## HfTi6N7 [I4/mmm], (001)-plane biaxial strain: +2%
r2SCAN results
atomic volume: 10.2 Å³ per atom

## rock-salt barium oxide [Fm-3m]
revTPSS results
average electron effective mass: 0.47 m_e
measured: BaO (phase not stated): electron mass = 0.59 m_e (600 K, Hall mobility)

## alpha-silicon nitride, (10-10)-plane biaxial strain: +0.8%
PBE results
lattice constant c: 5.705 Å
density: 3.084 g/cc
average nearest-neighbor distance ⟨dNN⟩: 1.745 Å
shortest N–neighbor distance in the first coordination shell: 1.739 Å
distance from nitrogen to the furthest atom in its first coordination sphere: 1.769 Å
strain perpendicular to the (10-10) plane: -0.521 %
measured: unstrained Si3N4 (α, P31c): a = 7.76, c = 5.64 Å (powder, X-ray and electron diffraction), density = 3.169 g/cm³ (single crystal, flotation)

## GeSiO4 [P21], +1.5% biaxial strain in the (001) plane, other dimensions held
mBJ results
calculated minimum direct energy gap: 6.400 eV

## ScInO3 [R3c], at a pressure of 12 GPa
r2SCAN results
average electron effective mass: 0.42 m_e

## Li3Co2CuO6 [C2/m]
PBEsol results
total magnetic moment per atom: 0.15 μ_B/atom

## Mg2STe [P-4m2]
LDA+U results
frequency of the lowest Γ-point optical mode (negative values denote imaginary frequencies): 84.32 cm^-1

## Ga4PAs2Sb [Pm], -1.5% (100) biaxial strain, out-of-plane dimension fixed
GFN1-xTB (tight binding) results
E_strained − E_unstrained: 5.172 meV atom⁻¹
⟨σ∥⟩ (tension positive): -2.313 GPa

## Ti4S5Se3 [P3m1], ordered, space group P3m1, 30% unlike pairs
GFN1-xTB (tight binding) results
remark: doubtful: it relaxed to a cell whose proportions differ from the given one's by over 8%
atomic volume: 17.8 Å³ per atom

## In3Au3GaSb [R3m]
PBEsol results
remark: doubtful: it relaxed to a cell whose proportions differ from the given one's by over 8%
density of states within about 0.2 eV of the Fermi energy: 0.411 states/eV per atom

## Sn3MoSe8 [Pmm2]
PET-OMat-S (machine-learned potential) results
remark: doubtful: it includes the strain energy of another functional's geometry
heat of formation: -0.17 eV atom⁻¹

## Zn2PbGeO6 [R3]
SevenNet-l3i5 (machine-learned potential) results
remark: without LO-TO splitting
highest-frequency Γ mode without LO–TO splitting: 591 cm^-1

## MgZnF4 [Cmmm], (001)-plane biaxial strain: -1.5%
revPBE results
atomic volume: 12.0 Å³ per atom

## 4H-silicon carbide, (0001)-plane biaxial strain: +1.5%
GW (G0W0@PBEsol) results
calculated minimum direct energy gap: 4.348 eV
measured: unstrained SiC (cubic, F-43m): smallest direct gap = 6.0 eV (300 K)

## polar orthorhombic zirconium dioxide
HSE06@PBE results
calculated minimum direct energy gap: 6.039 eV
measured: ZrO2 (monoclinic, P21/c): smallest direct gap = 5.3 eV (electron energy loss spectroscopy)

## In2AlSb3 [I-4m2]
PBEsol results
density: 5.255 g/cc
average nearest-neighbor distance ⟨dNN⟩: 2.751 Å
a: 4.530 Å
lattice constant c: 19.15 Å
average Sb-site bond length (4 nearest neighbors): 2.772 Å

## CaRuO3 [Pm-3m], on the lattice of CaSnO3
RPBE results
total magnetic moment per atom: 0.48 μ_B/atom

## BiSbSe3, two-dimensional crystal, uniaxially strained by +2% along a shortest lattice vector, transverse dimensions unchanged
PET-OMAD-S (machine-learned potential) results
E_strained − E_unstrained: 1.828 meV atom⁻¹
2D uniaxial stress σ (positive in tension): 1.008 N/m

## SnGeSb4S8, two-dimensional crystal
HSE03 results
VBM depth below vacuum: 5.68 eV

## La2Co2Pt4P3 [I4_1/amd]
PBE results
a: 4.116 Å
lattice constant c: 45.38 Å

## KBiTe2 [R-3m], +1.6% (0001) biaxial strain, out-of-plane dimension fixed
PBE results
remark: doubtful
harmonic average of the effective mass of holes over crystal directions: 1.438 m_e

## CdHg5Se6 [C2]
PBE results
average first-shell bond length around the Se site: 2.643 Å

## InAlN2 [P3m1], +1% (0001) biaxial strain, out-of-plane dimension fixed
HSE06@PBE results
calculated band gap: 2.01 eV
measured: Al0.5In0.5N (alloy, wurtzite, P63mc): optical gap = 2.56 eV (film, sputtered on sapphire, degenerate n-type 10^20-10^21 cm-3, Burstein-Moss shifted)

## Sn4Ge3Si5 [Cm], +2% (010) biaxial strain, out-of-plane dimension fixed
LDA results
average nearest-neighbor distance ⟨dNN⟩: 2.459 Å
shortest Si–neighbor distance in the first coordination shell: 2.333 Å
distance from silicon to the furthest atom in its first coordination sphere: 2.664 Å